Simulation summary

Within r²SCAN, AgBr₃ (space group R3̄m) is found to have a volume of 31.4 Å³ per atom.
Within SOGGA, YNiHgSi2 (space group I-4m2) is found to have a volume of 16.8 Å³ per atom.
Within GGA-PBEsol, Pb4GeSn3 (space group Cmm2) (+3.6% uniaxial strain along [001]) is found to have a volume of 36.7 Å³ per atom.
Al₂GaPAs₂ (space group P3m1) (+1.2% isotropic strain within the (0001) plane) was studied in GFN1-xTB (tight binding), where its volume equals 22.5 Å³ per atom.
Within r²SCAN, InCdTlI₅Br (space group P1) is found to have a volume of 41.3 Å³ per atom.
Within HSE06+D3(BJ), ZrHf₄S₉Te (space group P3m1) (-1.5% uniaxial strain parallel to [112̄0]) is found to have a volume of 21.7 Å³ per atom.
β-dimagnesium silicide (+3% isotropic strain within the (110) plane) was studied in GGA-PBEsol, where its volume equals 22.1 Å³ per atom. When unstrained Mg2Si (Fm-3m) is measured, the volume is 21.34 Å³/atom (diffraction).
fergusonite lutetium orthotantalate (space group C2/c) (-1% uniaxial strain parallel to [001]) was studied in PET-MAD-S 1.6 (machine-learned potential), where its volume equals 11.7 Å³ per atom. Measurements on unstrained LuTaO4 (P2/c) find a volume of 11.92 Å³/atom (diffraction).
CuAg₂Nb (space group P4/mmm) was studied in HSE, where its volume equals 17.1 Å³ per atom.
Within r²SCAN, NbHfCa₂Sb₄ (space group P2/m) is found to have a volume of 27.1 Å³ per atom.
Within PET-OMAD-S (machine-learned potential), SnHgS2 (space group R3m) is found to have a volume of 25.3 Å³ per atom.
Within AM05, La₃Ca (space group P6̄m2) is found to have a volume of 36.5 Å³ per atom.
AlB4N5 (space group Imm2) (at 12 GPa) was studied in GFN1-xTB (tight binding), where its volume equals 6.6 Å³ per atom.
Within PET-MAD-S 1.6 (machine-learned potential), Bi₂CaSrO₆ (space group R3) (-1.5% isotropic strain within the (101̄0) plane) is found to have a volume of 14.9 Å³ per atom.
Within PET-MAD-S 1.6 (machine-learned potential), Zn₂AgMg₃ (space group P4/mmm) is found to have a volume of 17.4 Å³ per atom.
Within r²SCAN, Al4CO4 (space group Cmc21) (+2% uniaxial strain along [010]) is found to have a volume of 12.5 Å³ per atom. As measured, unstrained Al4CO4 (Cmc21) has a volume of 12.46 Å³/atom (diffraction).